{"compound": "3R-CuInO2", "system": "-1% biaxial strain in the (0001) plane", "method": "PBE", "remark": "doubtful", "strain normal to the (0001) plane [%]": 0.617}
{"compound": "KNaSn7", "space_group": "P3m1", "system": "on the lattice of KNaPb7", "method": "r2SCAN+SOC", "density of states within about 0.2 eV of the Fermi level [states/eV per atom]": 0.494}
{"compound": "moganite (SiO2)", "space_group": "C2/c", "method": "PBEsol", "static dielectric constant": 5, "lab value": "SiO2 (amorphous): static permittivity 3.9 (298 K)"}
{"compound": "RuCo2IrSi8", "space_group": "Pmmm", "method": "PBEsol", "density of states within about 0.4 eV of the Fermi level [states/eV per atom]": 0.374}
{"compound": "ScAgCdAl", "space_group": "F-43m", "method": "PBEsol", "density of states within about 0.2 eV of the Fermi level [states/eV per atom]": 0.380, "mean Fermi velocity [10⁵ m/s]": 6.380}
{"compound": "gamma-Li3AsO4", "space_group": "Pnma", "method": "PBE", "mean electron effective mass [electron masses]": 0.62}
{"compound": "gamma-CuI", "space_group": "F-43m", "system": "-2.25% biaxial strain in the (111) plane", "method": "PET-OMAD-S (machine-learned potential)", "energy relative to the unstrained cell [meV/atom]": 7.019, "mean in-plane stress, positive in tension [GPa]": -1.879}
{"compound": "ScInGa2O6", "space_group": "R3", "method": "MACE-MPA-0 (machine-learned potential)", "remark": "without LO-TO splitting", "highest zone-center phonon frequency [cm⁻¹]": 626}
{"compound": "corundum-type Mg4Ta2O9", "space_group": "P-3c1", "system": "-1.2% biaxial strain in the (11-20) plane", "method": "PBEsol", "mean electron effective mass [electron masses]": 1.03}
{"compound": "ordered GaSe0.75S0.25", "space_group": "P3m1", "method": "PBE+D3(BJ)", "volume [Å³ per atom]": 24}
{"compound": "ZrPt2Se6", "space_group": "P-3m1", "system": "+2% uniaxial strain along [1-100]", "method": "PBE+D3(BJ)", "lattice constant a [Å]": 3.794, "lattice constant c [Å]": 15.79, "density [g/cm³]": 8.167, "mean distance to the nearest neighbour [Å]": 2.577, "shortest distance from Se to its first shell of neighbours [Å]": 2.515, "longest distance from Se to its first shell of neighbours [Å]": 2.709}
{"compound": "InTe", "space_group": "R3m", "method": "PBE+D3(BJ)", "lattice constant a [Å]": 4.324, "lattice constant c [Å]": 26.07, "density [g/cm³]": 5.722, "mean distance to the nearest neighbour [Å]": 2.825, "shortest distance from In to another atom [Å]": 2.789, "lab value": "InTe (tetragonal, I4/mcm): density 6.29 g/cm³"}
{"compound": "Ca2HgB2O6", "space_group": "R-3m", "method": "mBJ", "mean electron effective mass [electron masses]": 0.47}
{"compound": "ordered Ge0.25Si0.75", "space_group": "R3m", "system": "+3% biaxial strain in the (0001) plane", "method": "GFN1-xTB (tight binding)", "volume [Å³ per atom]": 24}
{"compound": "R8 Si", "method": "LDA", "lowest optical phonon at the zone centre (negative if imaginary) [cm⁻¹]": 131.0}
{"compound": "Mg2CrMoO8", "space_group": "I-4m2", "method": "MS2", "remark": "doubtful: it includes the strain energy of another functional's geometry", "formation energy [eV per atom]": -2.1}
{"compound": "Na2MgSe2", "space_group": "Ibam", "system": "+1.2% uniaxial strain along [001]", "method": "PET-OMat-S (machine-learned potential)", "volume [Å³ per atom]": 26}
{"compound": "HfSi5C4Ge2", "space_group": "Pmm2", "method": "PBE", "longest distance from Ge to its first shell of neighbours [Å]": 2.406}
{"compound": "ordered PbS0.25Se0.75", "space_group": "Pmmm", "method": "PBE", "calculated band gap [eV]": 0.5}
{"compound": "CoBr2", "system": "atomically thin sheet", "method": "optB88-vdW", "remark": "not the ground state; doubtful", "work function [eV]": 5.9}
{"compound": "rutile VO2", "system": "+2.4% biaxial strain in the (001) plane", "method": "PBEsol", "volume [Å³ per atom]": 10, "lab value": "unstrained VO2 (P42/mnm): volume 9.77 Å³/atom (diffraction)"}
{"compound": "BaSrHfTiO6", "space_group": "F-43m", "method": "MACE-MPA-0+D3(BJ) (machine-learned potential)", "volume [Å³ per atom]": 13}
{"compound": "RbNaSe", "space_group": "F-43m", "method": "HSE06@PBE", "calculated smallest direct gap [eV]": 2.751}
{"compound": "WMoS3Te", "space_group": "P21/m", "method": "r2SCAN", "remark": "doubtful", "mean electron effective mass [electron masses]": 0.58}